Calculated properties

[HSE06] L21 TaFe₂Ga: calculated E_g = 1.8 eV
[HSE06] TaWN in No. 157, fixed TaNbN cell: calculated E_g = 0.0 eV
[HSE06] Rb2Ca2SbBi in P4mm, -1.5% uniaxial strain along [100]: calculated E_g = 1.8 eV
[RS-DDH] SrMnF₆ in No. 166: calculated E_g = 7.0 eV
[SCAN+rVV10] ZrO₂ in No. 61, fixed SnO₂ cell: calculated E_g = 4.5 eV; vs measured: ZrO2 (phase not stated): band gap = 5.8 eV (gate oxide)
[r2SCAN+rVV10] FePTe in No. 14: calculated E_g = 1.1 eV
[B3PW91] Mg₂Hg₃Se₃Te₂ in No. 160, (0001) biaxial strain, ε = -1.5%: calculated E_g = 0.3 eV
[r²SCAN] MgInGaO₄ in No. 160, (0001) biaxial strain, ε = -3%: calculated E_g = 2.9 eV
[SCAN+rVV10] wurtzite InP, [11̄00] axis strained uniaxially by +1.5%: calculated E_g = 1.0 eV; vs measured: InP (P63mc): band gap = 1.42 eV (nanostructure, 300 K, photoluminescence)
[sX-LDA] CsRbSe in No. 129: calculated E_g = 2.4 eV
[HSE06] NbPd₄ in No. 87, under biaxial strain of -1.5% in the (001) plane, other dimensions fixed: calculated E_g = 0.0 eV
[PBEsol] A15 V₃Ge, [001]–[110] shear strain: +2.4%: calculated E_g = 0.0 eV; vs measured: unstrained V3Ge (Pm-3n): band gap = 0 eV (a metal, no gap)